Simulation summary

Crystal  Space group  Case  Method  Remark  Result  measured
YInScAlN4  Cm, no. 8  (010)-oriented surface, 8.8 Å thick layer  HSEsol  -  calculated min. direct gap 2.238 eV  -
ordered Cd0.75Zn0.25Te0.25Se0.75  R3m, no. 160  -  hybrid DFT (HSE06)  doubtful: it includes the strain energy of another functional's geometry  alloy formation enthalpy from the P-43m parent compounds Cd3ZnSe4 and Cd3ZnTe4 12.85 meV/atom  -
ordered Mg0.5Zn0.5S0.5Se0.5  P3m1, no. 156  -  DFT (PBE)  -  ΔH_f -1.0 eV atom⁻¹  -
δ′-Ti2N  -  (110)-oriented surface, 10.2 Å thick layer  DFT (r2SCAN)  -  work function 3.2 eV  -
Na2LiGa3S3Se3  P31m, no. 157  -  DFT (PBE)  -  volume 20 Å3/atom  -
Fe9CoPt2  P2/m, no. 10  -  DFT (r2SCAN)  -  electronic density of states near the Fermi level (within about 0.4 eV) 0.533 states/eV per atom; spin polarisation in the vicinity of the Fermi level -50.18 %; maximum site-projected spin moment 3.105 μB  -
PbGe  F-43m, no. 216  neutral Ge_Pb, lead-rich, 32 atoms/cell  DFT (LDA)  -  defect formation enthalpy ΔH_f -0.6 eV  -
ordered W0.75Mo0.25S1.5Se0.5  Cm, no. 8  2D form, 2-layer-thick film  optB88-vdW  doubtful  valence band maximum below the vacuum level 5.2 eV  -
ordered Si0.5Ge0.5  P3m1, no. 156  (11-20)-oriented surface, 4.0 Å film with H-terminated surfaces  DFT (PBE)  -  film thickness t between the outermost non-hydrogen atom centers 2.008 angstrom; smallest separation between two non-hydrogen atoms 2.355 angstrom  -
LiBeAs  P4/nmm, no. 129  (100)-oriented surface, 7.5 Å thick layer  DFT (LDA)  -  E_vac − E_CBM 3.1 eV  -
MgO  -  -  DFT (PBE)  -  volume 10 Å3/atom  volume 9.35 Å³/atom (300 K, diffraction)
B12AsP  R3m, no. 160  neutral B_P, calculated in a cell of 56 atoms  DFT (r2SCAN)  -  mean outward NN displacement Δr around the defect -0.093 angstrom; maximum atomic displacement in the host lattice 0.197 angstrom  -